First-principles data

| crystal | symmetry | system | theory | remark | computed energy band gap [eV] | observed |
|---|---|---|---|---|---|---|
| In3Ga2AlN6 | P3m1 | - | r²SCAN | - | 0.54 | - |
| BaSrO₂ | R3̄m, rhombohedral | [0001]–[112̄0] shear strain: +1.5% | LAK | - | 2.88 | - |
| GaAlO₃ | R3̄, rhombohedral | at 4.5 GPa | HSE06@PBE | - | 6.10 | GaAlO3 (alloy, R-3c): band gap = 6.45 eV (film, XPS energy-loss onset) |
| La₃ScO₆ | R3, rhombohedral | biaxially strained by +1.6% in the (0001) plane | PBEsol | - | 3.64 | - |
| Na₂SeO₄ | Fddd, orthorhombic | +2.4% strain applied along the [001] axis | PBE | - | 3.39 | - |
| In₂GaAlO₆ | P6̄m2, hexagonal | - | PBE0@PBE | - | 4.20 | - |
| SnSiO₄ | Cmmm, orthorhombic | - | GW (G0W0 from PBE) | - | 4.14 | - |
| CdHgSeTe | R3m, rhombohedral | (0001) in-plane biaxial strain of +3%, no out-of-plane cell relaxation | HSE06+D3(BJ) | - | 0.23 | - |
| ZrPdPb₂ | P4/nmm, tetragonal | - | PBEsol | - | 0.00 | - |
| Bi4Se3S3 | - | sheet | PBEsol | - | 0.99 | - |
| Lu2CaS4 | Fd-3m | - | HSE06@PBE | - | 3.71 | - |
| CsGaS2-mC16 | C2/c | +2.4% biaxial strain in the (001) plane | RPBE | - | 2.96 | - |
| SnWTe₄ | P6̄m2, hexagonal | - | r²SCAN | - | 0.00 | - |
| NiCuO4 | Amm2 | - | rev-vdW-DF2 | - | 0.00 | - |
| GeSi₃ | R3m, rhombohedral | - | optB88-vdW | - | 0.63 | - |
| CoCuAl₅ | Cm, monoclinic | - | LAK | - | 0.00 | - |
| CrNbS₄ | P6̄m2, hexagonal | biaxially strained by -2.4% in the (0001) plane | PBE | doubtful | 0.00 | - |
| Li₂TaNbO₆ | R3̄, rhombohedral | +2.4% strain applied along the [0001] axis | r2SCAN+rVV10 | doubtful: the k-points may have missed a band edge, or a crossing of bands | 3.29 | - |
| Al₂NP | R3m, rhombohedral | - | PBEsol0 | - | 0.82 | - |
| SnCdS₂ | P4/mmm, tetragonal | - | PBEsol | - | 0.00 | - |
| cubic Ca₃PCl₃ | - | [110]–[001] shear strain: +2.4% | HSE06@PBE | - | 2.79 | - |
| Al₃Te₄ | Fd3̄m, cubic | - | PBE+D3 | - | 0.00 | - |
| SnZr₅N₈ | F4̄3m, cubic | - | HSE06@PBE | - | 2.05 | - |
| AgCu₃O₂ | R3̄m, rhombohedral | - | PBE0 | - | 2.63 | - |
| HfTaSnS₆ | P3m1, trigonal | at 2 GPa | LDA | - | 0.00 | - |
| Ge₂Sc₂S₂Te₃ | Cm, monoclinic | - | HSE06 | - | 1.31 | - |
| MgO | R3̄m, rhombohedral | biaxially strained by +0.5% in the (0001) plane | PBEsol | - | 3.92 | unstrained MgO (magnesia, Fm-3m): band gap = 7.8 eV |
| cubic SrTiO₃ | Pm3̄m, cubic | biaxially strained by +1.5% in the (001) plane | GW (G0W0 from PBE) | - | 3.19 | unstrained SrTiO3 (Pm-3m): band gap = 3.2 eV (bulk) |
| MgZnSSe | P3m1, trigonal | - | revPBE | - | 2.04 | - |
| GaH₂F | P4/mmm, tetragonal | - | HSE06 | - | 0.00 | - |
| TiVSi₄ | F222, orthorhombic | - | r²SCAN | - | 0.00 | - |
| BaFe₂TiO₆ | R3, rhombohedral | - | TPSS | - | 0.90 | - |